Calculated properties

RPBE predicts that TiMoN (P3m1) has a DOS within ~0.2 eV of EF of 0.401 states/eV per atom, an average band velocity magnitude at EF of 4.917 10⁵ m/s, a free-carrier plasma energy averaged over all directions of 4.871 eV, an ωp (basal plane) of 4.763 eV, an intraband plasma energy for polarisation parallel to the c axis of 5.079 eV and a (ρλ)_avg over directions of 11.40 10⁻¹⁶ Ω m².

r²SCAN gives Y2C (R-3m) (-3% (0001) biaxial strain) a DOS within ~0.2 eV of EF of 0.738 states/eV per atom, an average band velocity magnitude at EF of 2.648 10⁵ m/s, a free-carrier plasma energy averaged over all directions of 2.750 eV, an ωp (basal plane) of 3.106 eV, an intraband plasma energy for polarisation parallel to the c axis of 1.841 eV and a (ρλ)_avg over directions of 18.53 10⁻¹⁶ Ω m².

GGA-PBE gives Ta2NbC3 (I4/mmm) a DOS within ~0.2 eV of EF of 0.287 states/eV per atom.

r²SCAN gives IrRhPt2 (P3m1) a DOS within ~0.2 eV of EF of 1.401 states/eV per atom, an average band velocity magnitude at EF of 3.545 10⁵ m/s, a Voigt–Reuss–Hill shear modulus of 96.62 GPa, a Hill-averaged Young's modulus of 261.0 GPa, a C11 of 480.1 GPa and a C12 of 211.2 GPa.

GGA-PBEsol gives Zr2TaHfN4 (P-6m2) a DOS within ~0.2 eV of EF of 0.362 states/eV per atom, a Voigt–Reuss–Hill shear modulus of 172.1 GPa, a Hill-averaged Young's modulus of 431.1 GPa, a C11 of 549.0 GPa, a C12 of 160.1 GPa and a C13 of 155.6 GPa.

GGA-PBEsol gives AlB2-type TiB2 (P6/mmm) a DOS within ~0.2 eV of EF of 0.125 states/eV per atom, a (ρλ)_avg over directions of 23.49 10⁻¹⁶ Ω m², a basal-plane ρλ of 21.47 10⁻¹⁶ Ω m² and a ρλ figure of merit for c-axis transport of 28.93 10⁻¹⁶ Ω m².

GGA-PBEsol gives HfZrCSi (P4/mmm) a DOS within ~0.2 eV of EF of 0.190 states/eV per atom, an average band velocity magnitude at EF of 4.240 10⁵ m/s, a Voigt–Reuss–Hill shear modulus of 94.63 GPa, a Hill-averaged Young's modulus of 237.3 GPa, a C11 of 286.5 GPa and a C12 of 141.0 GPa.

PW91 gives CsHgBr3 (Pm-3m) (remark: doubtful) a DOS within ~0.2 eV of EF of 0.107 states/eV per atom.

LDA predicts that AlCu (R-3m) (at the lattice parameters of PtCu) has a DOS within ~0.2 eV of EF of 0.317 states/eV per atom, an average band velocity magnitude at EF of 8.836 10⁵ m/s, a free-carrier plasma energy averaged over all directions of 7.914 eV, an ωp (basal plane) of 8.194 eV, an intraband plasma energy for polarisation parallel to the c axis of 7.324 eV and a (ρλ)_avg over directions of 8.119 10⁻¹⁶ Ω m².

GGA-PBEsol gives Ti2CGe MAX phase (P63/mmc) (at 3 GPa) a DOS within ~0.2 eV of EF of 0.385 states/eV per atom.

revPBE gives ScS (Fm-3m) (at the lattice parameters of YS) a DOS within ~0.2 eV of EF of 0.663 states/eV per atom and an average band velocity magnitude at EF of 6.104 10⁵ m/s.

GGA-PBEsol predicts that InPd2Sb (P-6m2) (at the lattice parameters of InCu2Sb) has a DOS within ~0.2 eV of EF of 0.410 states/eV per atom, an average band velocity magnitude at EF of 8.978 10⁵ m/s, a free-carrier plasma energy averaged over all directions of 7.294 eV, an ωp (basal plane) of 8.227 eV, an intraband plasma energy for polarisation parallel to the c axis of 4.922 eV and a (ρλ)_avg over directions of 9.047 10⁻¹⁶ Ω m².

LDA predicts that RhAl3 (P-6m2) has a DOS within ~0.2 eV of EF of 0.457 states/eV per atom, a Voigt–Reuss–Hill shear modulus of 32.05 GPa, a Hill-averaged Young's modulus of 87.89 GPa, a C11 of 172.3 GPa, a C12 of 80.29 GPa and a C13 of 71.14 GPa.

GGA-PBE predicts that Zr2Ni (I4/mcm) has a DOS within ~0.2 eV of EF of 1.087 states/eV per atom.

r²SCAN predicts that TiHfC2 (I41/amd) has a DOS within ~0.2 eV of EF of 0.126 states/eV per atom, a Voigt–Reuss–Hill shear modulus of 186.0 GPa, a Hill-averaged Young's modulus of 446.5 GPa, a C11 of 508.4 GPa, a C12 of 113.5 GPa and a C13 of 120.0 GPa.

r²SCAN predicts that AgCuSb2 (P-3m1) has a DOS within ~0.2 eV of EF of 0.422 states/eV per atom, an average band velocity magnitude at EF of 7.441 10⁵ m/s, a free-carrier plasma energy averaged over all directions of 6.553 eV, an ωp (basal plane) of 6.818 eV, an intraband plasma energy for polarisation parallel to the c axis of 5.988 eV and a (ρλ)_avg over directions of 10.97 10⁻¹⁶ Ω m².

GGA-PBEsol gives L12 ScGa3 (Pm-3m) (-2.25% biaxial strain in the (111) plane, other dimensions held) a DOS within ~0.2 eV of EF of 0.414 states/eV per atom, a free-carrier plasma energy averaged over all directions of 6.852 eV, an ωp (basal plane) of 6.775 eV, an intraband plasma energy for polarisation parallel to the c axis of 7.004 eV, a (ρλ)_avg over directions of 9.620 10⁻¹⁶ Ω m² and a basal-plane ρλ of 9.946 10⁻¹⁶ Ω m².

GGA-PBE predicts that fluorite-type CoSi2 (Fm-3m) (at 4 GPa) has a DOS within ~0.2 eV of EF of 0.346 states/eV per atom and an average band velocity magnitude at EF of 7.348 10⁵ m/s.

GGA-PBE gives NiMo (Pm-3m) (at the lattice parameters of WMo) a DOS within ~0.2 eV of EF of 2.017 states/eV per atom, a maximum spin magnetic moment on a single atom of 0.000 μB, a free-carrier plasma energy averaged over all directions of 5.515 eV and a (ρλ)_avg over directions of 5.614 10⁻¹⁶ Ω m².

LDA predicts that D022-TiGa3 (+0.5% (001) biaxial strain) has a DOS within ~0.2 eV of EF of 0.373 states/eV per atom, an average band velocity magnitude at EF of 5.346 10⁵ m/s, a strain energy Es of 0.783 meV/atom and a mean in-plane normal stress in the tension-positive convention of 1.407 GPa.

GGA-PBEsol gives rutile IrO2 (-1.5% (100) biaxial strain) a DOS within ~0.2 eV of EF of 0.469 states/eV per atom, a free-carrier plasma energy averaged over all directions of 3.980 eV, a (ρλ)_avg over directions of 11.72 10⁻¹⁶ Ω m², a strain energy Es of 5.127 meV/atom and a mean in-plane normal stress in the tension-positive convention of -5.198 GPa.

SCAN predicts that AuTa (P4/mmm) has a DOS within ~0.2 eV of EF of 0.576 states/eV per atom and an average band velocity magnitude at EF of 7.123 10⁵ m/s.

GGA-PBE predicts that NbVC2 (P3m1) (on the lattice of NbSiC2) has a DOS within ~0.2 eV of EF of 0.785 states/eV per atom and an average band velocity magnitude at EF of 3.378 10⁵ m/s.

r²SCAN predicts that TaVC2 (P-6m2) has a DOS within ~0.2 eV of EF of 0.918 states/eV per atom, an average band velocity magnitude at EF of 2.807 10⁵ m/s, a Voigt–Reuss–Hill shear modulus of 116.1 GPa, a Hill-averaged Young's modulus of 307.9 GPa, a C11 of 503.9 GPa and a C12 of 181.0 GPa.

LAK predicts that BaGa2H2 (P-3m1) has a DOS within ~0.2 eV of EF of 0.033 states/eV per atom.

r²SCAN predicts that hexagonal close-packed Lu ([0001] axis strained uniaxially by -1%) has a DOS within ~0.2 eV of EF of 1.603 states/eV per atom, an average band velocity magnitude at EF of 3.177 10⁵ m/s, a free-carrier plasma energy averaged over all directions of 4.181 eV, an ωp (basal plane) of 3.485 eV, an intraband plasma energy for polarisation parallel to the c axis of 5.306 eV and a (ρλ)_avg over directions of 10.01 10⁻¹⁶ Ω m².

GGA-PBE gives Ta2Co (I4/mcm) (on the lattice of Ta2Si) a DOS within ~0.2 eV of EF of 0.950 states/eV per atom.

GGA-PBE predicts that CaPd2Si2 (I4/mmm) (on the lattice of CaPd2As2) has a DOS within ~0.2 eV of EF of 0.534 states/eV per atom.

rSCAN gives Nb2BAs (P63/mmc) (at the lattice parameters of Nb2CAs) a DOS within ~0.2 eV of EF of 0.266 states/eV per atom.

GGA-PBE gives Zr2TiC3 (P-3m1) a DOS within ~0.2 eV of EF of 0.153 states/eV per atom.

LDA+SOC gives β-Sn (I41/amd) (at 4.5 gigapascals) a DOS within ~0.2 eV of EF of 0.427 states/eV per atom and an average band velocity magnitude at EF of 13.11 10⁵ m/s.

In experiments on unstrained Li (Im-3m), the plasma energy is 6.4 eV (by fitting optical data) and the plasma energy is 6.4 eV (Drude fit to optical data). WC predicts that body-centered cubic Li (+1.6% (001) biaxial strain) has a DOS within ~0.2 eV of EF of 0.477 states/eV per atom, an average band velocity magnitude at EF of 8.366 10⁵ m/s, a free-carrier plasma energy averaged over all directions of 6.748 eV, an ωp (basal plane) of 6.715 eV, an intraband plasma energy for polarisation parallel to the c axis of 6.813 eV and a (ρλ)_avg over directions of 9.346 10⁻¹⁶ Ω m².